Q: What does HSEsol give for the (001) B-O5Ta2 surface (No. 15) (13.4 Å thick)?
A: The theoretical smallest direct gap is 4.322 eV.
When bulk O5Ta2 (Amm2) is measured, the band gap is 4.0 eV (powder, diffuse reflectance).

Q: What does DFT-HSE06 give for the (100) distorted perovskite HfS3Sr surface (7.0 Å thick)?
A: The theoretical smallest direct gap is 2.999 eV.

Q: What does DFT-PBEsol give for the (11-20) hexagonal BiIn surface (No. 186) (9.5 Å thick)?
A: The theoretical smallest direct gap is 0.535 eV.

Task: estimate the DFT-PBEsol result for the (010) surface of LaTaN2O (Pbcm) (11.2 Å film).
Answer: theoretical smallest direct gap 1.692 eV
Experimentally, bulk LaTaN2O (alloy, Imma) has a band gap of 2.0 eV (optical measurement).

Q: What does DFT-HSE06 give for the (10-10) trigonal KRhSe2 surface (No. 164) (9.9 Å thick)?
A: The theoretical smallest direct gap is 1.225 eV.

Task: estimate the TASK result for a (110)-oriented slab of F4O2Rb2Te (thickness ≈ 10 Å, indexed as {10-10} in the underlying hexagonal cell, K substituted for the outermost Rb).
Answer: theoretical smallest direct gap 4.588 eV

Task: estimate the DFT-PBEsol result for the (11-20) surface of CuAlSe2 (R3m) (7.9 Å film).
Answer: theoretical smallest direct gap 1.266 eV
Measurements on bulk CuAlSe2 (I-42d) find a band gap of 2.67 eV (295 K).

Q: What does DFT (LDA) give for an ultrathin sheet of rhombohedral Sc2Se3 (No. 166) (layer count 3)?
A: The theoretical smallest direct gap is 1.768 eV.
When bulk Sc2Se3 (Fddd) is measured, the band gap is 2.13 eV.

Q: What does MS1 give for the (100) surface of Cu2AlBS4 (I-4) (10.1 Å film)?
A: The theoretical smallest direct gap is 1.294 eV.

Q: What does DFT-PBEsol give for the (010) surface of GaAlAsSb (Pmc21) (14.4 Å film)?
A: The theoretical smallest direct gap is 0.279 eV.

Task: estimate the DFT-HSE06 result for rhombohedral Hg2MgTe4Zn (No. 160).
Answer: theoretical smallest direct gap 0.726 eV

Task: estimate the DFT-PBEsol result for the (010) monoclinic Ag2HgS3SiTe surface (No. 8) (7.9 Å thick).
Answer: theoretical smallest direct gap 1.511 eV

Q: What does DFT (LDA) give for an ultrathin sheet of triclinic As2F12Zn (No. 2) (thickness 1 layer)?
A: The theoretical smallest direct gap is 4.198 eV.

Q: What does DFT-HSE06 give for the (100) orthorhombic CaP2SrZn surface (No. 36) (8.2 Å thick)?
A: The theoretical smallest direct gap is 1.384 eV.

Q: What does DFT-HSE06 give for the (110) cubic CaGeSr surface (No. 216) (5.2 Å thick)?
A: The theoretical smallest direct gap is 0.823 eV.

Task: estimate the r²SCAN+D3(BJ) result for Sn2PtS6 (C2/m).
Answer: theoretical smallest direct gap 1.760 eV